Calculated properties

Q: What does TPSS give for Zr₂AlN MAX phase (under biaxial strain of +2.4% in the (0001) plane)?
A: The D(E) averaged from about 0.2 eV below to about 0.2 eV above E_F is 0.392 states/eV per atom.

Task: estimate the rSCAN result for Ag₂PbSnS₅ (space group P3m1) (remark: doubtful: it includes the strain energy of another functional's geometry).
Answer: formation energy from the elements -0.22 eV/atom

Task: estimate the GGA-PBEsol result for Al₈P₃As₅ (space group P2).
Answer: conduction-band effective mass 0.30 m₀

Q: What does GGA-PBEsol give for Ba₂ZrSnO₆ (space group P4/mmm) (under biaxial strain of -0.5% in the (001) plane)?
A: The conduction-band effective mass is 0.31 m₀.

Q: What does r²SCAN give for YV₃Fe₄O₁₂ (space group C2/m)?
A: The largest local magnetic moment (spin contribution) is 4.040 μB.

Task: estimate the LDA result for Hg₄MgSeTe₄ (space group I4̄) (under uniaxial strain of -0.75% in the [110] direction).
Answer: E_strain 0.155 meV per atom and applied uniaxial stress (σ > 0 for tension) -0.208 GPa

Q: What does PET-MAD-S 1.6 (machine-learned potential) give for FeAsS (space group P21/c)?
A: The average volume per atom is 14.2 Å³ per atom.
In experiments on it, the volume is 14.62 Å³/atom (diffraction).

Q: What does MACE-MPA-0 (machine-learned potential) give for SnSi₅C₆ (space group P3m1)?
A: The G_H is 129.6 GPa, the isotropic Young's modulus in the Voigt–Reuss–Hill (VRH) scheme is 318.0 GPa, the elastic stiffness constant C11 is 387.8 GPa, the elastic stiffness constant C12 is 116.7 GPa, the elastic stiffness constant C13 is 75.85 GPa and the elastic stiffness constant C33 is 434.0 GPa.